Simulation summary

Task: estimate the DFT (LDA) result for a (11-20) surface slab of ScInAl (around 14 angstroms thick, outermost aluminum swapped out for cadmium).
Answer: computed energy band gap 0.00 eV

Task: estimate the DFT-PBEsol result for Sc2Hf2BiAs (space group Imma).
Answer: computed energy band gap 0.00 eV

Q: What does DFT-HSE06 give for a (111) film of Cs2ThI6 (about 14 Å thick (on the ordered crystal's own axes), with Br for the outermost I)?
A: The computed energy band gap is 4.37 eV.

Q: What does r2SCAN+rVV10 give for an ordered PbSe0.4Te0.6(100) slab (space group I4/mmm) (thickness t = 8.9 Å)?
A: The computed energy band gap is 1.00 eV.

Q: What does HSE06+D3 give for a sheet of ScClI2 (space group C2/m) (1 layer)?
A: The computed energy band gap is 3.47 eV.

Task: estimate the HISS result for the (100) surface of CrSnO4 (space group I-4m2) (5.7 Å film).
Answer: computed energy band gap 1.01 eV

Q: What does DFT-HSE06 give for an ordered LaTe0.75S0.25(11-20) slab (space group R-3m) (thickness t = 10.9 Å)?
A: The computed energy band gap is 0.00 eV.

Task: estimate the DFT-HSE06 result for Yb2CoNi3Si4 (space group C222).
Answer: computed energy band gap 0.00 eV

Task: estimate the WC result for an AuGaSe2(101) slab (space group I-42m) (thickness t = 5.1 Å).
Answer: computed energy band gap 1.78 eV

Task: estimate the DFT-HSE06 result for the (10-10) surface of Sc2Fe3Al (space group P63/mmc) (12.9 Å film).
Answer: computed energy band gap 0.00 eV

Q: What does DFT-HSE06 give for a Ga2SiSe(110) slab (space group I-42d) (thickness t = 8.0 Å)?
A: The computed energy band gap is 1.51 eV.

Q: What does DFT-HSE06 give for CdSnO3 (cadmium metastannate) (space group R-3c) (remark: doubtful: two programs disagree under PBEsol)?
A: The computed energy band gap is 2.51 eV.
Experiment gives CdSnO3 (Pnma) a band gap of 3.0 eV (powder).

Q: What does TM give for a (010) film of Ir2Pt (about 12 Å thick, with Co for the outermost Ir)?
A: The computed energy band gap is 0.00 eV.

Q: What does DFT-HSE06 give for a SrRuOsO6(11-20) slab (space group P312) (thickness t = 7.9 Å) (remark: doubtful)?
A: The computed energy band gap is 1.10 eV.

Task: estimate the DFT-HSE06 result for the (110) surface of Ta5Mo4Pt (space group P4/mmm) (4.6 Å film).
Answer: computed energy band gap 0.00 eV

Q: What does DFT-r2SCAN give for BaNiCu2 (space group R3m)?
A: The computed energy band gap is 0.00 eV.

Task: estimate the DFT-r2SCAN result for a Sc4IrNi2(0001) slab (space group R-3m) (thickness t = 7.2 Å).
Answer: computed energy band gap 0.00 eV

Q: What does HISS+SOC give for a RuOsTe4(110) slab (space group P2/m) (thickness t = 9.6 Å)?
A: The computed energy band gap is 1.25 eV.

Q: What does DFT-HSE06 give for Pt2PdNi3 (space group P3m1)?
A: The computed energy band gap is 0.00 eV.

Q: What does HSE06+D3 give for a nanosheet of Hf3Pt2Se10 (space group C2/m) (thickness 1 layer)?
A: The computed energy band gap is 1.42 eV.

Task: estimate the DFT-PBEsol result for a TiTaNb2C3(11-20) slab (space group R3m) (thickness t = 4.7 Å).
Answer: computed energy band gap 0.00 eV

Q: What does DFT-HSE06 give for an AuBi(10-10) slab (space group P63/mmc) (thickness t = 4.0 Å)?
A: The computed energy band gap is 0.00 eV.

Task: estimate the DFT-HSE06 result for a MnFeB3(001) slab (space group Cmcm) (thickness t = 7.4 Å).
Answer: computed energy band gap 0.00 eV

Task: estimate the HSEsol result for perovskite cesium calcium hydride (space group Pm-3m).
Answer: computed energy band gap 4.08 eV

Task: estimate the rev-vdW-DF2 result for FePd2Ni6 (space group C2/m).
Answer: computed energy band gap 0.00 eV

Q: What does SOGGA11 give for MoWRu4Ni4 (space group Amm2)?
A: The computed energy band gap is 0.00 eV.

Q: What does DFT-r2SCAN give for Ga4BAs4Sb (space group R3m)?
A: The computed energy band gap is 0.00 eV.

Q: What does DFT-HSE06 give for a double perovskite SFRO(100) slab (space group I4/m) (thickness t = 5.5 Å)?
A: The computed energy band gap is 2.07 eV.

Task: estimate the DFT-HSE06 result for a MnNi2Cu(100) slab (space group I4/mmm) (thickness t = 7.2 Å).
Answer: computed energy band gap 0.00 eV

Task: estimate the r2SCAN+SOC result for ScHfZn2 (space group P4/mmm).
Answer: computed energy band gap 0.00 eV

Q: What does DFT-HSE06 give for Cd4ZnS4Te (space group Imm2)?
A: The computed energy band gap is 1.28 eV.

Q: What does HSEsol give for an Y3PdAl3Si2(10-10) slab (space group P-62m) (thickness t = 5.9 Å)?
A: The computed energy band gap is 0.00 eV.